First-principles data

Calculations on cubic perovskite TlMnCl3 (Pm-3m) with vdW-DF3-opt2 yield a formation enthalpy of -1.22 eV per atom.
With B3LYP, we obtain for Yb2Ti2O7 (Fd-3m) a G_iso of 108 GPa, a tensile modulus (isotropic) of 276 GPa, a polycrystalline Poisson's ratio ν of 0.271, an elastic stiffness constant C11 of 367 GPa, an elastic stiffness constant C12 of 118 GPa and an elastic stiffness constant C13 of 118 GPa.
With revPBE+D3, we obtain for AlB2-type HfB2 an a of 3.114 Å and a lattice constant c of 3.443 Å. When it is measured, a = 3.141, c = 3.47 Å (ZrB2 type, hexagonal, X-ray diffraction).
Calculations on orthorhombic CoGa2O4 (#74) with r2SCAN yield a formation enthalpy of -1.82 eV per atom.
With optB88-vdW, we obtain for cubic Na2Te (#225) a volume per atom of 32.1 Å³/atom. In experiments on it, the volume is 32.42 Å³/atom (diffraction).
With r²SCAN0, we obtain for monoclinic Al2Mo3O12 a formation enthalpy of -2.42 eV per atom.
With LDA, we obtain for trigonal Mn4Nb2O9 (#165) a calculated smallest direct gap of 0.87 eV.
With PBE, we obtain for hexagonal SmPd2Al3 (#191) an a of 5.446 Å and a lattice constant c of 4.231 Å. In the lab, SmPd2Al3 (P6/mmm) shows a = 5.397, c = 4.199 Å (single crystal, 20 K, single-crystal neutron diffraction).